Simulation summary

At the MACE-MPA-0 (machine-learned potential) level, InIr3V2 (#123) shows a VRH shear modulus G of 88.66 GPa, a Hill-averaged Young's modulus of 234.1 GPa, a C11 of 383.3 GPa, a C12 of 112.7 GPa, a C13 of 160.8 GPa and a C33 of 318.8 GPa.

At the GGA-PBEsol level, Si5C2Ge3 (#160) shows a DOS near E_F (about ±0.2 eV) of 0.163 states/eV per atom, a VRH shear modulus G of 49.75 GPa, a Hill-averaged Young's modulus of 127.0 GPa, a C11 of 133.2 GPa, a C12 of 52.77 GPa and a C13 of 65.90 GPa.

According to PET-OMAD-S (machine-learned potential), KCsS (#131) has a C44 of 0.38 GPa, a Poisson's ratio ν_H in the Hill approximation of 0.430, a polycrystalline longitudinal sound velocity of 2.629 km/s, an aggregate shear-wave velocity V_S of 0.919 km/s and an elastic Debye temperature θ_D of 92.02 K.

According to RPA@r2SCAN, KRhTe2 (R-3m) has a formation energy per atom of -0.7 eV/atom.

At the GGA-PBEsol level, SrBa2Cl6 (#189) shows a calculated E_g (direct) of 4.234 eV.

According to HSE06+BSE, Sr2BaTe3 (#164) has a refractive index at 589 nm including excitonic effects of 2.895.

At the GGA-PBEsol level, tin(IV) oxide (#62) shows a calculated VBM–CBM gap of 1.1 eV. In the lab, SnO2 (P42/mnm) shows a band gap of 3.6 eV (300 K, optical).

At the MACE-MPA-0 (machine-learned potential) level, PdKCsC2 (#156) shows a bulk modulus B of 32 GPa.

At the HSE level, YZnSi (I41md) shows a formation energy per atom of -0.7 eV/atom.

At the BEEF-vdW level, LiYSTe (#166) (remark: without LO-TO splitting) shows a highest-frequency Γ mode without LO–TO splitting of 321 cm⁻¹.

According to GGA-PBEsol, Na4KI5 (#166) has a C13 of 12.04 GPa, a C33 of 24.87 GPa, a C44 of 11.35 GPa, a Poisson's ratio ν_H in the Hill approximation of 0.277, a polycrystalline longitudinal sound velocity of 2.722 km/s and an aggregate shear-wave velocity V_S of 1.512 km/s.

According to r²SCAN, Zn2Rh2CaB (#123) has an electrical resistivity at 300 K of 23 μΩ cm.

According to LAK, Ni2Pt2GeSi (#99) has a volume of 14 Å³ per atom.

At the GGA-PBEsol level, Al5Cd (#2) (remark: doubtful: the cells may differ in a second way, such as a distortion that only some of them made, so their differences needn't come from the stated change) shows an electrical resistivity at 300 K of 5 μΩ cm.

According to PET-OMat-S (machine-learned potential), Ga2BaGe2 (#139) has a bulk modulus B of 46 GPa.

According to PET-OMat-S (machine-learned potential), PtHfGe2 (#129) has a C44 of 59.71 GPa, a Poisson's ratio ν_H in the Hill approximation of 0.330, a polycrystalline longitudinal sound velocity of 3.938 km/s, an aggregate shear-wave velocity V_S of 1.983 km/s and an elastic Debye temperature θ_D of 255.5 K.

At the GGA-PBEsol level, Be3HgS2Se2 (#25) shows a formation energy per atom of -0.7 eV/atom.

According to GFN1-xTB (tight binding), Ga4PAs3 (#156) has a volume of 24 Å³ per atom.

At the HSE06+D3 level, AgCuB2O4 (#5) shows a mass density of 4.527 g/cm3, an average nearest-neighbor distance of 1.603 Å, a cell parameter a of 5.903 Å, a lattice constant b of 8.459 Å, a c-axis lattice parameter of 4.039 Å and a β (conventional cell) of 110.8 deg.

According to SevenNet-0 (machine-learned potential), HfSiC2 (#160) (remark: doubtful: the cell is unstable against strain in DFT) has a VRH shear modulus G of 63.76 GPa, a Hill-averaged Young's modulus of 171.6 GPa, a C11 of 320.5 GPa, a C12 of 143.2 GPa, a C13 of 116.2 GPa and a C33 of 280.4 GPa.

According to vdW-DF3-opt1, Al4Pd2Au (#65) (remark: doubtful: it includes the strain energy of another functional's geometry) has a formation energy per atom of -0.6 eV/atom.

At the TPSSh level, lithium hydride (#160) (-3% biaxial strain in the (0001) plane) shows a calculated VBM–CBM gap of 4.3 eV.

According to mBJ, barium gallate (#182) (on the lattice of BaAl2O4) has a calculated E_g (direct) of 5.440 eV.

According to GGA-PBEsol, PtGeSi (#189) has a volume of 16 Å³ per atom.